Relaxed structures from a DFT study of Hf on Zn's site in ZnS (F-43m)

They can include metastable forms and reference structures, such as a clean host or a free molecule. Learned potentials proposed many of the starting structures, and made any amorphous part.

A periodic cell (HfS64Zn63, charge -1, atomic moments summing to 0.6 μB), relaxed in r2SCAN:
128
Lattice="-10.7802 0 10.7802 0 10.7802 10.7802 -10.7802 10.7802 0" pbc="T T T"
Zn -8.084 8.083 0.001
Zn -2.777 2.794 0.054
Zn -2.703 5.395 2.708
Zn -5.397 8.091 2.696
Zn -8.061 10.792 2.734
Zn -10.78 13.462 2.717
Zn -10.742 8.047 2.787
Zn -13.523 10.804 2.781
S -4.051 4.033 4.043
S -6.742 6.733 4.041
S -9.41 9.44 4.079
S -12.134 12.142 4.083
Zn -5.391 5.39 5.391
Zn -13.476 8.085 5.392
Zn -8.08 8.083 5.405
Zn -2.704 8.081 5.376
Zn -10.779 10.782 5.408
Zn -13.485 13.481 5.412
Zn -8.072 13.466 5.401
Zn -10.777 16.137 5.373
Zn -5.332 10.791 5.46
S -6.738 4.035 6.737
S -9.432 6.728 6.745
S -4.055 6.732 6.733
S -12.128 9.426 6.749
S -6.751 9.429 6.731
S -14.834 12.121 6.749
S -12.132 14.814 6.739
S -9.43 12.125 6.752
Zn -10.685 2.838 7.994
Zn -13.476 5.39 8.086
Zn -8.07 5.394 8.097
Zn -2.717 5.38 8.087
Zn -5.46 8.04 8.079
Zn -10.777 8.082 8.092
Zn -18.812 10.788 8.051
Zn -13.475 10.781 8.09
Zn -8.077 10.776 8.094
Zn -5.334 13.397 8.07
Zn -16.172 13.481 8.102
Zn -10.781 13.478 8.089
Zn -8.067 16.131 8.073
Zn -2.459 10.532 8.387
S -12.129 6.729 9.441
S -14.825 9.425 9.435
S -9.432 9.426 9.441
S -4.25 9.367 9.446
S -17.52 12.122 9.444
S -12.128 12.124 9.438
S -6.749 12.133 9.445
S -14.832 14.813 9.444
S -9.434 14.82 9.438
S -12.095 17.452 9.373
S -9.398 4.062 9.461
S -6.752 6.698 9.462
Zn -2.048 8.78 10.114
Hf -0.254 10.718 10.597
Zn -10.779 5.392 10.792
Zn -13.476 8.084 10.786
Zn -8.075 8.081 10.787
Zn -16.165 10.781 10.788
Zn -10.781 10.777 10.783
Zn -5.435 10.753 10.794
Zn -18.864 13.46 10.819
Zn -13.475 13.482 10.785
Zn -8.092 13.477 10.778
Zn -16.122 16.203 10.85
Zn -10.8 16.171 10.781
Zn -5.42 16.19 10.777
S -14.832 6.735 12.128
S -9.428 6.726 12.141
S -17.529 9.435 12.127
S -12.127 9.426 12.135
S -20.233 12.093 12.149
S -14.822 12.124 12.135
S -9.435 12.122 12.132
S -4.042 12.113 12.123
S -17.51 14.8 12.146
S -12.132 14.82 12.134
S -6.74 14.822 12.13
S -9.439 17.523 12.129
S -14.752 17.552 12.077
S -12.127 4.051 12.156
S -6.751 9.408 12.163
S -12.135 20.193 12.366
Zn -13.535 16.196 13.443
Zn -16.118 18.788 13.424
Zn -10.78 8.076 13.481
Zn -13.477 10.779 13.482
Zn -8.085 10.769 13.476
Zn -16.162 13.477 13.505
Zn -10.791 13.479 13.471
Zn -5.389 13.469 13.468
Zn -18.852 16.156 13.479
Zn -8.09 16.174 13.469
S -12.128 6.721 14.824
S -14.831 9.428 14.819
S -9.424 9.42 14.818
S -12.125 12.126 14.82
S -6.737 12.128 14.818
S -20.198 14.797 14.823
S -9.433 14.823 14.817
S -17.497 17.49 14.821
S -12.144 17.498 14.839
S -14.851 20.192 14.844
S -17.482 12.115 14.865
S -14.797 14.79 14.85
Zn -10.777 10.773 16.147
Zn -18.844 18.842 16.14
Zn -5.392 10.778 16.166
Zn -13.498 13.413 16.224
Zn -8.08 13.479 16.158
Zn -16.163 16.138 16.168
Zn -10.784 16.182 16.154
S -12.085 9.384 17.438
S -9.422 12.131 17.505
S -17.482 14.777 17.533
S -12.137 14.855 17.483
S -20.16 17.45 17.459
S -14.826 17.509 17.518
S -17.504 20.197 17.497
S -14.716 12.019 17.619
Zn -21.543 18.78 18.778
Zn -16.167 18.861 18.861
S -12.17 12.455 20.104
S -20.156 20.147 20.091
S -14.863 14.854 20.207
S -17.533 17.522 20.203

A periodic cell (HfS27Zn26, charge -1, atomic moments summing to 0.6 μB), relaxed in r2SCAN with forces of up to 0.20 eV/Å left:
54
Lattice="-8.0852 0 8.0852 0 8.0852 8.0852 -8.0852 8.0852 0" pbc="T T T"
Zn -5.38 2.707 2.714
Zn -5.329 8.009 2.766
Zn -0.083 2.849 2.871
S -4.02 4.061 4.05
S -9.436 9.416 4.045
S -6.741 6.719 4.058
Zn -8.081 2.703 5.432
Zn -5.357 5.428 5.405
Zn -8.078 8.09 5.4
Zn -10.735 10.813 5.383
Zn -8.08 13.549 5.468
S -11.999 9.371 6.62
S -6.735 4.128 6.691
S -9.416 6.718 6.74
S -6.731 9.434 6.742
S -4.017 6.745 6.76
S -9.418 12.139 6.751
Zn -5.942 2.047 7.439
Zn -10.797 2.736 8.085
Zn -13.491 5.418 8.074
Zn -8.052 5.404 8.098
Zn -10.749 8.1 8.08
Zn -5.387 8.086 8.089
Zn -8.088 10.785 8.092
Zn -10.823 13.422 8.136
Hf -15.828 8.49 8.474
S -12.18 12.066 9.342
S -12.098 6.739 9.427
S -9.427 9.436 9.445
S -4.039 9.442 9.441
S -6.724 12.123 9.439
S -9.424 14.805 9.41
S -9.435 4.073 9.453
S -6.725 6.744 9.454
S -14.544 9.793 9.947
Zn -10.847 10.84 10.729
Zn -13.424 13.404 10.713
Zn -10.767 5.428 10.797
Zn -8.075 8.106 10.79
Zn -8.09 13.467 10.784
Zn -10.783 16.148 10.77
S -9.421 6.756 12.146
S -6.723 9.437 12.136
S -9.434 12.098 12.116
S -12.112 14.777 12.087
S -12.07 9.437 12.178
S -14.812 12.234 12.229
Zn -13.454 16.125 13.448
Zn -10.756 8.102 13.508
Zn -13.47 10.786 13.46
Zn -10.758 13.468 13.454
S -12.132 12.146 14.819
S -14.813 14.861 14.847
S -9.461 9.444 14.864

A periodic cell (HfS27Zn26, charge +2), relaxed in HSE06 with forces of up to 0.24 eV/Å left:
54
Lattice="-8.0852 0 8.0852 0 8.0852 8.0852 -8.0852 8.0852 0" pbc="T T T"
Zn -2.756 2.762 0.07
Zn -5.312 5.322 0.057
Zn -5.391 2.711 2.696
Zn -2.702 5.396 2.701
Zn -2.764 0.071 2.763
Zn -0.067 2.764 2.756
Zn -8.027 5.319 2.775
Zn -5.326 8.037 2.759
S -4.042 4.04 4.043
S -6.744 6.745 4.05
S -9.428 9.428 4.053
Zn -5.319 0.074 5.318
Zn -8.019 2.759 5.335
Zn -0.059 5.323 5.311
Zn -2.76 8.033 5.329
Zn -2.693 2.709 5.388
Zn -10.765 5.411 5.404
Zn -5.386 5.396 5.381
Zn -8.086 8.092 5.413
Zn -5.405 10.77 5.406
S -6.74 4.059 6.741
S -9.431 6.739 6.738
S -4.054 6.742 6.744
S -12.113 9.431 6.74
S -6.739 9.431 6.74
S -9.424 12.126 6.747
Zn -5.331 2.763 8.017
Zn -2.771 5.324 8.027
Zn -8.085 5.422 8.085
Zn -10.756 8.092 8.083
Zn -5.414 8.093 8.086
Zn -8.086 10.762 8.085
Hf -8.075 16.128 8.098
S -9.429 4.058 9.43
S -12.118 6.746 9.427
S -6.736 6.739 9.431
S -9.431 9.432 9.432
S -4.056 9.43 9.432
S -6.747 12.126 9.425
S -14.804 9.459 9.451
S -12.136 12.119 9.45
S -9.482 14.775 9.483
Zn -5.404 5.412 10.764
Zn -8.084 8.091 10.754
Zn -10.765 10.772 10.764
S -9.427 6.747 12.119
S -6.742 9.43 12.115
S -12.124 9.454 12.129
S -14.801 12.119 12.12
S -9.451 12.115 12.139
S -12.126 14.807 12.129
S -9.443 9.449 14.815
S -12.117 12.118 14.804
S -14.771 14.775 14.772

A periodic cell (HfS27Zn26, charge +1, net moment 1 μB), relaxed in HSE06:
54
Lattice="-8.0852 0 8.0852 0 8.0852 8.0852 -8.0852 8.0852 0" pbc="T T T"
Zn -2.738 2.742 0.039
Zn -5.327 5.336 0.037
Zn -2.741 0.032 2.737
Zn -5.395 2.702 2.704
Zn -0.03 2.739 2.734
Zn -8.063 5.36 2.727
Zn -2.688 5.393 2.706
Zn -5.339 8.06 2.74
S -4.042 4.042 4.043
S -6.745 6.742 4.037
S -9.427 9.427 4.04
Zn -5.344 0.031 5.348
Zn -2.744 8.059 5.348
Zn -8.056 2.739 5.352
Zn -2.691 2.702 5.382
Zn -10.768 5.405 5.397
Zn -5.397 5.392 5.379
Zn -0.024 5.358 5.357
Zn -8.085 8.092 5.399
Zn -5.399 10.778 5.401
S -6.743 4.047 6.737
S -9.43 6.74 6.738
S -4.058 6.736 6.733
S -12.116 9.434 6.735
S -6.739 9.431 6.739
S -9.428 12.125 6.739
Zn -5.347 2.744 8.049
Zn -2.756 5.34 8.049
Zn -8.085 5.408 8.085
Zn -10.77 8.093 8.083
Zn -5.401 8.092 8.087
Zn -8.085 10.777 8.085
Hf -8.079 16.147 8.087
S -9.426 4.048 9.435
S -12.111 6.736 9.439
S -6.739 6.74 9.433
S -9.43 9.431 9.432
S -4.054 9.434 9.438
S -12.135 12.122 9.447
S -6.741 12.125 9.433
S -14.75 9.488 9.478
S -9.529 14.76 9.473
Zn -5.402 5.405 10.773
Zn -8.085 8.092 10.771
Zn -10.771 10.779 10.768
S -9.424 6.742 12.135
S -6.743 9.427 12.132
S -12.125 9.451 12.129
S -14.812 12.126 12.131
S -9.442 12.126 12.126
S -12.127 14.811 12.128
S -9.502 9.484 14.784
S -12.117 12.12 14.808
S -14.725 14.754 14.782

A periodic cell (HfS27Zn26, net moment 2 μB), relaxed in HSE06:
54
Lattice="-8.0852 0 8.0852 0 8.0852 8.0852 -8.0852 8.0852 0" pbc="T T T"
Zn -2.731 2.732 0.012
Zn -5.386 2.688 2.699
Zn -0.009 2.729 2.73
Zn -2.697 5.396 2.698
Zn -5.362 8.081 2.723
S -4.041 4.037 4.044
S -6.736 6.733 4.041
S -9.433 9.426 4.039
Zn -8.073 2.733 5.354
Zn -2.698 2.689 5.387
Zn -10.779 5.403 5.392
Zn -5.387 5.395 5.389
Zn -8.087 8.088 5.386
Zn -2.726 8.081 5.359
Zn -5.398 10.783 5.397
Zn -8.089 13.45 5.375
S -6.734 4.044 6.737
S -9.43 6.738 6.74
S -4.038 6.733 6.739
S -12.131 9.426 6.737
S -6.738 9.423 6.74
S -9.434 12.115 6.736
Hf -8.087 0.031 8.084
Zn -5.356 2.729 8.076
Zn -8.085 5.394 8.085
Zn -10.785 8.088 8.084
Zn -5.385 8.088 8.087
Zn -8.085 10.78 8.085
Zn -10.795 13.451 8.082
Zn -5.373 13.45 8.091
S -9.434 4.045 9.436
S -12.13 6.733 9.434
S -6.738 6.738 9.432
S -9.43 9.423 9.432
S -4.036 9.426 9.436
S -12.125 12.13 9.443
S -6.734 12.114 9.437
S -14.742 9.522 9.514
S -9.485 14.749 9.488
Zn -5.391 5.403 10.778
Zn -8.083 8.088 10.785
Zn -10.774 10.783 10.772
Zn -8.079 13.449 10.798
Zn -10.792 16.159 10.794
S -9.432 6.733 12.132
S -6.734 9.426 12.134
S -12.128 9.451 12.128
S -14.811 12.13 12.131
S -9.445 12.13 12.126
S -12.127 14.821 12.129
Zn -13.461 16.16 13.463
S -9.517 9.528 14.738
S -12.13 12.13 14.812
S -14.768 14.75 14.77

A periodic cell (HfS27Zn26, charge -1, net moment 1 μB), relaxed in HSE06:
54
Lattice="-8.0852 0 8.0852 0 8.0852 8.0852 -8.0852 8.0852 0" pbc="T T T"
Zn -2.807 2.798 0.054
Zn -8.086 5.366 2.747
Zn -2.73 5.39 2.681
Zn -8.091 10.733 2.711
Zn -2.761 0.023 2.764
Zn -5.355 8.1 2.779
S -4.08 4.027 4.032
S -6.751 6.727 4.061
S -9.468 9.429 4.078
Zn -8.02 2.815 5.299
Zn -8.083 13.37 5.287
Zn -5.365 0.002 5.363
Zn -2.75 2.694 5.408
Zn -5.444 5.356 5.399
Zn -8.103 8.076 5.406
Zn -5.359 10.677 5.36
Zn -2.483 7.828 5.698
S -9.452 6.709 6.749
S -9.417 12.058 6.679
S -6.737 4.007 6.778
S -4.248 6.653 6.802
S -12.165 9.416 6.754
S -6.769 9.426 6.756
Zn -2.051 6.065 7.432
Hf -0.256 8.059 7.879
Zn -8.093 5.372 8.096
Zn -10.797 8.083 8.088
Zn -5.462 8.06 8.104
Zn -8.134 10.775 8.09
Zn -5.431 13.491 8.078
Zn -13.452 10.792 8.182
S -12.168 6.731 9.427
S -9.462 9.42 9.443
S -4.07 9.415 9.425
S -12.063 12.11 9.399
S -6.769 12.129 9.423
S -9.445 4.02 9.461
S -6.764 6.697 9.468
S -14.842 9.36 9.458
S -9.469 14.815 9.635
Zn -13.425 13.377 10.701
Zn -8.116 8.071 10.758
Zn -10.904 10.733 10.8
Zn -5.414 10.778 10.758
S -9.417 6.677 12.057
S -6.75 9.422 12.109
S -14.769 12.037 12.085
S -9.48 12.115 12.096
S -12.165 14.79 12.12
S -12.025 9.288 12.252
Zn -10.796 13.467 13.467
S -9.533 9.759 14.7
S -14.807 14.752 14.686
S -12.199 12.143 14.804

A periodic cell (HfS27Zn26, charge -2), relaxed in HSE06:
54
Lattice="-8.0852 0 8.0852 0 8.0852 8.0852 -8.0852 8.0852 0" pbc="T T T"
Zn -2.218 2.017 0.666
Zn -0.022 2.631 2.646
S -4.084 4.061 4.044
S -6.772 6.748 4.026
S -9.489 9.427 4.066
Zn -7.981 2.849 5.17
Zn -2.725 2.729 5.398
Zn -5.457 5.403 5.385
Zn -8.119 8.088 5.394
Zn -2.539 7.882 5.559
S -6.749 4.02 6.732
S -9.467 6.704 6.724
S -12.148 9.431 6.732
S -9.425 12.134 6.698
S -4.243 6.716 6.769
S -6.784 9.43 6.75
Zn -2.048 6.168 7.421
Zn -8.131 5.357 8.075
Zn -10.793 8.079 8.076
Zn -5.495 8.065 8.124
Zn -13.427 10.833 8.145
Zn -8.13 10.801 8.08
S -12.168 6.73 9.405
S -14.806 9.379 9.374
S -9.466 9.436 9.431
S -6.769 12.138 9.422
S -12.077 12.154 9.395
S -9.45 4.08 9.488
S -6.786 6.662 9.456
S -4.228 9.322 9.593
S -9.464 14.888 9.576
Zn -8.115 8.072 10.737
Zn -13.461 13.363 10.746
Zn -8.111 13.511 10.732
Zn -10.822 5.413 10.755
Zn -13.464 8.104 10.796
Zn -10.899 10.772 10.786
Zn -5.451 10.815 10.794
Zn -10.882 16.095 10.897
S -9.476 12.186 12.037
S -9.398 6.673 12.056
S -6.738 9.389 12.105
S -14.788 12.005 12.117
S -12.082 9.32 12.183
S -12.202 14.717 12.215
Zn -16.115 13.419 13.406
Zn -13.382 10.744 13.524
Zn -13.495 16.132 13.506
Zn -10.853 13.346 13.558
S -9.622 9.86 14.395
S -12.067 11.984 14.947
S -14.83 14.769 14.851
Hf -8.502 8.38 15.826
Zn -13.429 13.391 16.105

A periodic cell (HfS27Zn26, charge -2, net moment 2 μB), relaxed in HSE06:
54
Lattice="-8.0852 0 8.0852 0 8.0852 8.0852 -8.0852 8.0852 0" pbc="T T T"
Zn -2.758 2.714 0.137
Zn -2.731 5.386 2.677
Zn -8.067 10.711 2.704
S -4.081 4.024 4.033
S -6.761 6.728 4.031
S -9.467 9.423 4.075
Zn -7.983 2.773 5.296
Zn -2.735 2.7 5.409
Zn -5.467 5.36 5.38
Zn -8.098 8.072 5.395
Zn -5.325 10.684 5.378
Zn -2.434 7.766 5.676
S -9.446 6.704 6.749
S -12.153 9.414 6.75
S -9.418 12.087 6.692
S -6.733 4.002 6.775
S -4.27 6.643 6.785
S -6.769 9.423 6.755
Zn -2.063 6.1 7.465
Zn -8.091 5.364 8.098
Zn -10.798 8.077 8.092
Zn -5.457 8.053 8.103
Zn -8.128 10.787 8.088
Zn -5.438 13.483 8.066
Zn -13.438 10.786 8.197
S -12.166 6.725 9.429
S -14.849 9.388 9.417
S -9.456 9.422 9.441
S -12.056 12.126 9.411
S -6.751 12.102 9.437
S -9.429 4.028 9.483
S -6.754 6.685 9.468
S -4.083 9.371 9.47
S -9.418 14.839 9.573
Zn -13.419 13.376 10.737
Zn -13.472 8.129 10.813
Zn -8.106 8.065 10.752
Zn -10.895 10.745 10.813
Zn -5.414 10.744 10.776
Zn -8.1 13.462 10.775
Zn -10.803 16.128 10.834
S -9.384 6.643 12.029
S -6.732 9.381 12.119
S -14.766 12.04 12.118
S -9.446 12.123 12.089
S -12.049 9.283 12.216
S -12.163 14.779 12.164
Zn -16.122 13.419 13.429
Zn -10.793 13.422 13.486
Zn -13.499 16.12 13.526
S -9.717 9.875 14.515
S -14.858 14.786 14.822
S -12.17 12.112 14.862
Hf -8.497 8.323 15.83

A periodic cell (HfS27Zn26, charge +2), relaxed in DD-RSH-CAM:
54
Lattice="-8.0852 0 8.0852 0 8.0852 8.0852 -8.0852 8.0852 0" pbc="T T T"
Zn -2.755 2.762 0.067
Zn -5.313 5.322 0.056
Zn -5.39 2.708 2.696
Zn -2.701 5.396 2.7
Zn -2.767 0.071 2.766
Zn -0.065 2.765 2.756
Zn -8.028 5.319 2.774
Zn -5.325 8.037 2.76
S -4.042 4.043 4.043
S -6.744 6.747 4.05
S -9.426 9.429 4.054
Zn -5.317 0.073 5.316
Zn -8.023 2.759 5.334
Zn -0.058 5.323 5.313
Zn -2.758 8.034 5.33
Zn -2.695 2.708 5.388
Zn -10.764 5.41 5.406
Zn -5.386 5.395 5.383
Zn -8.086 8.091 5.414
Zn -5.406 10.769 5.407
S -6.743 4.059 6.742
S -9.431 6.741 6.739
S -4.053 6.746 6.744
S -12.114 9.43 6.743
S -6.74 9.432 6.741
S -9.424 12.124 6.745
Zn -5.329 2.765 8.018
Zn -2.771 5.323 8.026
Zn -8.085 5.421 8.085
Zn -10.756 8.091 8.084
Zn -5.415 8.091 8.085
Zn -8.085 10.763 8.085
Hf -8.078 16.118 8.093
S -9.428 4.059 9.429
S -12.119 6.747 9.427
S -6.738 6.741 9.431
S -9.43 9.432 9.43
S -4.056 9.43 9.429
S -6.745 12.125 9.425
S -14.802 9.463 9.452
S -12.133 12.12 9.455
S -9.487 14.775 9.486
Zn -5.405 5.41 10.764
Zn -8.085 8.091 10.755
Zn -10.764 10.769 10.764
S -9.427 6.747 12.119
S -6.744 9.43 12.116
S -12.125 9.455 12.13
S -14.799 12.121 12.123
S -9.454 12.117 12.137
S -12.126 14.801 12.128
S -9.445 9.451 14.815
S -12.119 12.119 14.801
S -14.768 14.777 14.769

A periodic cell (HfS27Zn26, charge +1, net moment 1 μB), relaxed in DD-RSH-CAM with forces of up to 0.18 eV/Å left:
54
Lattice="-8.0852 0 8.0852 0 8.0852 8.0852 -8.0852 8.0852 0" pbc="T T T"
Zn -2.741 2.747 0.038
Zn -5.321 5.33 0.039
Zn -2.743 0.032 2.741
Zn -5.394 2.699 2.704
Zn -0.026 2.739 2.735
Zn -8.065 5.359 2.728
Zn -5.341 8.063 2.741
S -4.041 4.043 4.043
S -6.745 6.743 4.037
S -9.425 9.429 4.041
Zn -5.343 0.03 5.343
Zn -2.742 8.062 5.348
Zn -8.061 2.738 5.352
Zn -2.693 2.699 5.384
Zn -10.764 5.405 5.399
Zn -5.397 5.392 5.382
Zn -0.021 5.358 5.356
Zn -8.084 8.092 5.399
Zn -5.401 10.774 5.402
S -6.746 4.047 6.737
S -9.427 6.743 6.74
S -4.056 6.74 6.732
S -12.12 9.431 6.737
S -6.741 9.43 6.741
S -9.427 12.125 6.737
Zn -5.343 2.75 8.049
Zn -2.761 5.333 8.046
Zn -8.086 5.407 8.085
Zn -10.769 8.092 8.084
Zn -5.402 8.092 8.086
Zn -8.085 10.776 8.085
Hf -8.081 16.149 8.085
S -9.424 4.047 9.435
S -12.114 6.74 9.438
S -6.742 6.743 9.431
S -9.428 9.43 9.43
S -4.051 9.433 9.435
S -6.742 12.124 9.435
S -14.746 9.494 9.474
S -12.134 12.124 9.457
S -9.537 14.755 9.473
Zn -10.773 5.394 10.789
Zn -5.406 5.406 10.771
Zn -8.086 8.091 10.771
Zn -10.768 10.775 10.768
S -9.424 6.744 12.135
S -6.746 9.428 12.132
S -12.125 9.455 12.129
S -14.807 12.127 12.132
S -9.446 12.127 12.124
S -12.126 14.801 12.128
S -9.504 9.489 14.789
S -12.118 12.121 14.8
S -14.717 14.749 14.782

A periodic cell (HfS27Zn26, net moment 2 μB), relaxed in DD-RSH-CAM:
54
Lattice="-8.0852 0 8.0852 0 8.0852 8.0852 -8.0852 8.0852 0" pbc="T T T"
Zn -2.73 2.732 0.012
Zn -5.386 2.687 2.699
Zn -0.009 2.729 2.73
Zn -2.697 5.395 2.698
Zn -5.362 8.081 2.723
S -4.041 4.038 4.044
S -6.736 6.734 4.041
S -9.434 9.426 4.039
Zn -8.072 2.732 5.354
Zn -10.779 5.403 5.392
Zn -5.387 5.395 5.389
Zn -8.086 8.087 5.386
Zn -2.725 8.081 5.36
Zn -10.783 10.773 5.387
Zn -5.398 10.782 5.397
Zn -8.09 13.45 5.375
S -6.734 4.045 6.736
S -9.43 6.738 6.74
S -4.037 6.734 6.739
S -12.131 9.426 6.737
S -6.738 9.423 6.74
S -9.434 12.115 6.736
Hf -8.087 0.033 8.083
Zn -5.356 2.728 8.076
Zn -8.085 5.393 8.086
Zn -10.785 8.087 8.084
Zn -5.385 8.087 8.087
Zn -8.085 10.778 8.085
Zn -5.373 13.45 8.092
Zn -10.794 13.45 8.081
S -9.434 4.045 9.436
S -12.13 6.734 9.434
S -6.738 6.739 9.432
S -9.431 9.423 9.432
S -4.036 9.426 9.436
S -12.125 12.131 9.444
S -6.734 12.114 9.436
S -14.742 9.522 9.514
S -9.483 14.751 9.486
Zn -5.391 5.402 10.778
Zn -8.083 8.087 10.785
Zn -10.774 10.782 10.772
Zn -8.078 13.449 10.798
Zn -10.791 16.16 10.794
S -9.431 6.734 12.132
S -6.734 9.426 12.134
S -12.128 9.453 12.127
S -14.811 12.132 12.131
S -9.446 12.131 12.126
S -12.127 14.821 12.128
Zn -13.462 16.16 13.464
S -9.517 9.528 14.738
S -12.13 12.131 14.811
S -14.77 14.751 14.772

A periodic cell (HfS27Zn26, charge -1, net moment 1 μB), relaxed in DD-RSH-CAM with forces of up to 0.12 eV/Å left:
54
Lattice="-8.0852 0 8.0852 0 8.0852 8.0852 -8.0852 8.0852 0" pbc="T T T"
Zn -2.808 2.804 0.051
Zn -8.079 5.364 2.747
Zn -2.732 5.389 2.678
Zn -8.087 10.732 2.715
Zn -2.765 0.022 2.764
Zn -5.35 8.102 2.782
S -4.081 4.026 4.027
S -6.749 6.729 4.062
S -9.47 9.429 4.079
Zn -8.016 2.818 5.292
Zn -0.005 5.286 5.292
Zn -5.366 0 5.365
Zn -2.757 2.69 5.407
Zn -5.445 5.35 5.396
Zn -8.104 8.076 5.406
Zn -5.357 10.674 5.36
Zn -2.493 7.83 5.697
S -9.451 6.708 6.75
S -9.419 12.046 6.682
S -6.734 4.004 6.781
S -4.254 6.651 6.805
S -12.168 9.415 6.757
S -6.77 9.428 6.757
Zn -2.08 6.031 7.459
Hf -0.264 8.069 7.878
Zn -8.092 5.369 8.097
Zn -10.795 8.082 8.088
Zn -5.467 8.061 8.109
Zn -8.133 10.771 8.095
Zn -5.433 13.497 8.076
Zn -13.441 10.797 8.187
S -12.169 6.735 9.426
S -9.462 9.419 9.445
S -4.067 9.415 9.421
S -12.031 12.135 9.374
S -6.766 12.128 9.42
S -9.442 4.019 9.463
S -6.767 6.698 9.472
S -14.838 9.361 9.457
S -9.464 14.816 9.637
Zn -13.415 13.378 10.691
Zn -8.118 8.069 10.764
Zn -10.903 10.736 10.794
Zn -5.413 10.774 10.754
S -9.424 6.677 12.058
S -6.747 9.421 12.107
S -14.76 12.043 12.082
S -9.482 12.118 12.091
S -12.167 14.786 12.121
S -12.013 9.286 12.257
Zn -10.795 13.465 13.468
S -9.535 9.768 14.695
S -14.815 14.756 14.689
S -12.205 12.148 14.8

A periodic cell (HfS27Zn26, charge -2), relaxed in DD-RSH-CAM:
54
Lattice="-8.0852 0 8.0852 0 8.0852 8.0852 -8.0852 8.0852 0" pbc="T T T"
Zn -2.256 2.054 0.645
Zn -0.023 2.628 2.637
S -4.084 4.064 4.044
S -6.771 6.748 4.027
S -9.495 9.429 4.056
Zn -7.982 2.854 5.166
Zn -2.728 2.724 5.395
Zn -5.458 5.4 5.385
Zn -8.124 8.09 5.386
Zn -2.549 7.889 5.561
S -6.746 4.016 6.736
S -9.467 6.708 6.72
S -12.15 9.429 6.729
S -6.788 9.431 6.746
S -9.426 12.122 6.698
S -4.244 6.714 6.773
Zn -2.065 6.137 7.444
Zn -8.13 5.358 8.068
Zn -10.793 8.079 8.075
Zn -5.502 8.064 8.123
Zn -13.411 10.841 8.147
Zn -8.13 10.797 8.085
S -12.171 6.733 9.402
S -14.798 9.381 9.366
S -9.466 9.435 9.434
S -6.769 12.135 9.423
S -12.046 12.183 9.372
S -9.45 4.091 9.486
S -6.788 6.66 9.457
S -4.237 9.317 9.596
S -9.444 14.899 9.565
Zn -8.115 8.07 10.742
Zn -13.452 13.363 10.739
Zn -8.108 13.513 10.729
Zn -10.827 5.418 10.757
Zn -13.464 8.104 10.798
Zn -10.897 10.777 10.779
Zn -5.454 10.816 10.799
Zn -10.881 16.086 10.888
S -9.479 12.192 12.033
S -9.401 6.675 12.061
S -6.736 9.383 12.11
S -14.778 11.999 12.113
S -12.075 9.321 12.184
S -12.199 14.707 12.223
Zn -16.115 13.416 13.407
Zn -13.373 10.739 13.534
Zn -13.5 16.121 13.513
Zn -10.851 13.332 13.571
S -9.634 9.879 14.402
S -14.84 14.763 14.868
S -12.047 11.96 14.977
Hf -8.501 8.398 15.812
Zn -13.425 13.383 16.108

A periodic cell (HfS27Zn26, charge -2, net moment 2 μB), relaxed in DD-RSH-CAM:
54
Lattice="-8.0852 0 8.0852 0 8.0852 8.0852 -8.0852 8.0852 0" pbc="T T T"
Zn -2.757 2.714 0.143
Zn -2.733 5.386 2.676
Zn -8.068 10.705 2.701
S -4.082 4.023 4.029
S -6.759 6.729 4.032
S -9.47 9.423 4.076
Zn -7.978 2.775 5.29
Zn -2.74 2.697 5.408
Zn -5.468 5.352 5.377
Zn -8.099 8.071 5.394
Zn -5.322 10.681 5.381
Zn -2.459 7.77 5.666
S -9.445 6.705 6.749
S -12.154 9.412 6.748
S -9.421 12.081 6.693
S -6.73 3.999 6.779
S -4.276 6.639 6.788
S -6.771 9.424 6.754
Zn -2.087 6.074 7.49
Zn -8.09 5.363 8.097
Zn -10.797 8.076 8.091
Zn -5.46 8.055 8.106
Zn -8.128 10.784 8.09
Zn -5.441 13.483 8.07
Zn -13.424 10.791 8.198
S -12.166 6.726 9.427
S -14.837 9.388 9.414
S -9.455 9.421 9.441
S -6.747 12.097 9.438
S -12.026 12.15 9.391
S -9.425 4.032 9.485
S -6.756 6.685 9.469
S -4.084 9.367 9.47
S -9.4 14.849 9.57
Zn -13.41 13.378 10.729
Zn -13.469 8.125 10.813
Zn -8.107 8.066 10.754
Zn -10.891 10.747 10.808
Zn -5.412 10.738 10.776
Zn -8.092 13.459 10.773
Zn -10.801 16.126 10.831
S -9.388 6.644 12.029
S -6.729 9.376 12.119
S -14.759 12.041 12.114
S -9.444 12.126 12.084
S -12.041 9.279 12.218
S -12.165 14.778 12.169
Zn -16.126 13.423 13.434
Zn -10.792 13.419 13.488
Zn -13.507 16.114 13.535
S -9.731 9.887 14.498
S -14.872 14.792 14.841
S -12.171 12.114 14.866
Hf -8.511 8.35 15.826
